We ran MACE-MPA-0 (machine-learned potential) on W (#229) ((111)-plane biaxial strain: -1%) and found that its volume is 16 Å³ per atom. Measurements on unstrained W (Im-3m) find a volume of 15.85 Å³/atom (298 K, diffraction).
We ran PBEsol on fluorite-type SrCl2 (Fm-3m) and found that its volume is 27 Å³ per atom. When it is measured, the volume is 28.23 Å³/atom (diffraction).
We ran Tersoff (force field) on ordered Ge0.25Si0.75 (#115) ((110)-plane biaxial strain: +2.4%) and found that its volume is 21 Å³ per atom.
We ran r2SCAN on NbSi2Zr (#166) and found that its volume is 18 Å³ per atom.
When GaBP2 (P-4m2) is calculated with LDA, the volume is 15 Å³ per atom.
When TeZn (#216) ((001)-plane biaxial strain: -3.6%) is calculated with PET-MAD-S 1.6+D3(BJ) (machine-learned potential), the volume is 27 Å³ per atom. Experiment gives unstrained TeZn (F-43m) a volume of 28.22 Å³/atom (diffraction).
We ran LDA on zinc-blende AlP (#216) (P = 1 GPa) and found that its volume is 20 Å³ per atom.
We ran PET-MAD-S 1.6 (machine-learned potential) on ordered Ta0.5Nb0.5C (#187) and found that its volume is 13 Å³ per atom.